Simulation summary

When Sc3BiO (Pm-3m) is calculated with DFT (LDA), the density of states within about 0.2 eV of the Fermi level is 1.091 states/eV per atom.
We ran DFT-HSE06 on AgBC$_4$N$_4$ (P$\bar{4}$3m) and found that its mean electron mass is 2.37 electron masses.
When LaPt2Ga2 (P4/nmm) is calculated with HSEsol, the calculated band gap is 0.00 eV.
We ran GLLB-SC on CB$_4$Cl$_6$O (R3m) (under an applied pressure of 0.5 GPa) (remark: doubtful: the result may have an error that comes from the set-up or the analysis) and found that its mean electron mass is 2.64 electron masses.
We ran DFT-r2SCAN on PdPbI$_6$ (R$\bar{3}$m) and found that its volume is 42.7 Å³ per atom.
We ran DFT-r2SCAN on Mg$_2$PdO$_3$ (Immm) (applied [100]–[010] shear of +4.5%) and found that its density of states within about 0.2 eV of the Fermi level is 0.579 states/eV per atom, its energy relative to the unstrained cell is 5.539 meV/atom and its shear stress is 3.918 GPa.
We ran DFT-r2SCAN on Sr$_2$ScTaO$_6$ (P4/mmm) and found that its volume is 13.4 Å³ per atom.
When MgMn$_3$SSe$_3$ (P3m1) is calculated with WC, the largest spin moment on one atom is 4.260 μB.
We ran rVV10 on C$_8$H$_8$OS$_2$ (P$\bar{1}$) (+1.5% (001) biaxial strain) and found that its volume is 10.5 Å³ per atom. Experiment gives unstrained C8H8OS2 (P-1) a volume of 10.56 Å³/atom (123 K, diffraction).
When InAu2Sb (P21/m) is calculated with DFT-PBEsol, the energy of formation is -0.12 eV per atom.
We ran DFT-HSE06 on Pd$_2$CoNi$_4$ (Imm2) (cell parameters taken from Fe$_2$CoNi$_4$) and found that its calculated band gap is 0.00 eV.
We ran DFT-PBEsol on PdHgIn$_4$ (P4/mmm) and found that its density of states within about 0.2 eV of the Fermi level is 0.355 states/eV per atom, its shear modulus (Hill average) is 21.45 GPa, its Young's modulus (Hill average) is 57.44 GPa, its elastic constant C11 is 94.15 GPa, its elastic constant C12 is 45.80 GPa and its elastic constant C13 is 47.04 GPa.
When Ti$_4$IrAl$_5$ (P4/mmm) is calculated with MACE-MPA-0 (machine-learned potential), the energy of formation is -0.51 eV per atom.
When LaIrPd (Imma) is calculated with DFT-r2SCAN, the density of states within about 0.2 eV of the Fermi level is 0.601 states/eV per atom.
We ran r2SCAN+SOC on La$_6$Zn$_4$CdSi (Cmmm) (remark: doubtful: it includes the strain energy of another functional's geometry) and found that its energy of formation is -0.39 eV per atom.
We ran DFT-PBEsol on ordered Ga$_{0.375}$Al$_{0.625}$P$_{0.125}$As$_{0.875}$ (Pm) and found that its hole mass (harmonic mean over directions) is 0.189 m_e and its median energy of the optical transitions is 4.136 eV.
When MgZn$_5$S$_6$ (C222) (ε_[001] = -2%, uniaxial) is calculated with GW (G0W0@PBEsol), the onset of strong absorption (10 per μm) is 4.769 eV, the reflectance at 589 nm is 15.74 %, the refractive index at 589 nm is 2.316, the extinction coefficient at 589 nm is 0.000, the refractive index at 193 nm is 3.285 and the extinction coefficient at 193 nm is 0.886.
When RbPrSe$_2$ (R$\bar{3}$m) (+0.8% (10$\bar{1}$0) biaxial strain) is calculated with MACE-MPA-0 (machine-learned potential), the energy relative to the unstrained cell is 0.907 meV/atom and the mean in-plane stress, positive in tension is 0.531 GPa.
We ran r2SCAN+D3(BJ) on MgSn3O4 (I4mm) and found that its energy of formation is -1.67 eV per atom.
When MgHg$_2$S$_3$ (P$\bar{3}$m1) (cell parameters taken from MgHg$_2$Se$_3$) is calculated with SCAN+rVV10 (remark: doubtful: the average over energy may be far from the value at the Fermi level itself, and can even change the other way), the density of states within about 0.2 eV of the Fermi level is 0.370 states/eV per atom.
We ran DFT-r2SCAN on InGaAlTe$_4$ (P$\bar{4}$2$_1$m) (P$\bar{4}$ site ordering, fraction of unlike pairs = 33%) (remark: doubtful: it includes the strain energy of another functional's geometry) and found that its energy relative to the I-4 order is 7.682 meV/atom.
When KNiO6I (P312) (-1.2% uniaxial strain along [0001]) is calculated with DFT-HSE06, the mean transverse strain is 0.087 %.
We ran DFT-HSE06 on Mn$_3$Pt$_5$ (P2/m) (remark: doubtful: it includes the strain energy of another functional's geometry) and found that its energy of formation is -0.69 eV per atom.
When Pb2SnS3 (Pmmn) is calculated with DFT-r2SCAN, the lattice constant a is 4.191 Å, the lattice constant b is 12.56 Å, the lattice constant c is 6.021 Å, the density is 6.596 g/cm³ and the mean distance to the nearest neighbour is 2.780 Å.
When ordered Cd$_{0.5}$Zn$_{0.5}$Se (P3m1) (-1.2% (0001) biaxial strain) is calculated with Stillinger-Weber (force field), the volume is 24.7 Å³ per atom.
We ran DFT-PBEsol on AgVO3 (C2/m) (remark: doubtful: two programs disagree under PBEsol) and found that its reflectance at 589 nm is 28.88 %, its refractive index at 589 nm is 3.228 and its extinction coefficient at 193 nm is 1.296.
When GeSb$_4$STe$_6$ (P$\bar{3}$m1) is calculated with optB88-vdW (remark: doubtful: the gap is so narrow that the bands may be inverted), the mean electron mass is 0.11 electron masses.
When Mg2ZrCu (I4/mmm) is calculated with DFT-r2SCAN, the lattice constant a is 4.450 Å, the lattice constant c is 15.42 Å, the density is 4.424 g/cm³, the mean distance to the nearest neighbour is 2.828 Å and the shortest distance from Cu to another atom is 2.705 Å.
We ran DFT (LDA) on BaCdO2 (P4/mmm) and found that its elastic Debye temperature is 320.0 K.
When InGa2AlP4 (I-4) is calculated with DFT-PBEsol, the calculated band gap is 1.54 eV.
When Au1 Mn3 N1 (P$\bar{4}$m2) ((110) plane strained biaxially by +3%) is calculated with DFT-HSE06, the calculated band gap is 0.00 eV.
We ran DFT-PBEsol on L12 Ni$_3$Fe (Pm$\bar{3}$m) and found that its calculated band gap is 0.00 eV.